With HSE, we obtain for La4Sn2BrCl3 (P-3m1) a theoretical energy gap of 0.62 eV.
With r²SCAN, we obtain for LiTh<sub>2</sub>Co<sub>3</sub> (P6<sub>3</sub>/mmc) (ISPIN = 1) a calculated density of 11.14 g/cm³, an atomisation energy per atom of 4.47 eV per atom and a DOS(E<sub>F</sub>) of 0.461 per eV per atom.
With r²SCAN, we obtain for BaMgZnP<sub>2</sub> (P-3m1) a mean atomic volume of 23.6 Å3/atom.
With r²SCAN, we obtain for NaLiCuSb (F-43m) a ΔH<sub>f</sub> of -0.36 eV per atom.
With GGA-PBE, we obtain for La5Sn3 (P63/mcm) a net magnetic moment μ of 0.07 μB/atom.
With r2SCAN+rVV10, we obtain for K<sub>2</sub>BaSrAs<sub>2</sub> (P-6m2) a net magnetic moment μ of 0.00 μB/atom.
Calculations on Ca<sub>2</sub>MnO<sub>2</sub>(OH)<sub>3</sub> (P-1) with r2SCAN+U+rVV10 yield a magnetic energy difference ΔE = E<sub>other</sub> − E<sub>FM</sub> (lowest-energy other order) of -23 meV per magnetic atom.
With r²SCAN, we obtain for KNaThF<sub>6</sub> (P3) a mean atomic volume of 14.5 Å3/atom. Experimentally, KNaThF6 (P-3) has a volume of 15.10 Å³/atom (diffraction).